DFT results

With GW (G0W0 from PBE), we obtain for zincblende ZnS (F-43m) a computed smallest valence-to-conduction band gap at the same k-point of 3.364 eV. As measured, it has a band gap of 3.7 eV (295 K, optical transmission).
Calculations on zincite (ZnO) with r2SCANh yield a computed smallest valence-to-conduction band gap at the same k-point of 2.139 eV. Experimentally, ZnO (P63mc) has a band gap of 3.2 eV (bulk).
Calculations on SrGaSiH (P3m1) with GW (G0W0 from PBE) yield a computed smallest valence-to-conduction band gap at the same k-point of 1.653 eV.
Calculations on 2H-SiC (P63mc) (+1.5% biaxial strain in the (0001) plane) with GLLB-SC yield a computed smallest valence-to-conduction band gap at the same k-point of 5.350 eV. When unstrained SiC (3C, F-43m) is measured, the smallest direct gap is 6.0 eV (298 K).
With HSE06@PBE, we obtain for rock-salt CaO (Fm-3m) (-1.5% uniaxial strain along [001]) a computed smallest valence-to-conduction band gap at the same k-point of 5.998 eV. When unstrained CaO (NaCl type, Fm-3m) is measured, the smallest direct gap is 6.88 eV (single crystal, 2 K, direct gap at X point).
With r2SCAN, we obtain for tetragonal TlInSe2 a computed smallest valence-to-conduction band gap at the same k-point of 1.041 eV. As measured, TlInSe2 (I4/mcm) has a smallest direct gap of 1.36 eV (TlSe type, single crystal, forbidden direct transition, extrapolated to zero pressure, optical absorption).
Calculations on O3-NaRhO2 with PBE0@PBE yield a computed smallest valence-to-conduction band gap at the same k-point of 4.016 eV. Measurements on it find a band gap of 1.8 eV (298 K, UV-vis diffuse reflectance).
With optB88-vdW, we obtain for ceria (CeO2) (Fm-3m) (-1% uniaxial strain along [111]) a computed smallest valence-to-conduction band gap at the same k-point of 1.770 eV. In the lab, unstrained CeO2 (fluorite, Fm-3m) shows a smallest direct gap of 3.37 eV (powder, diffuse reflectance).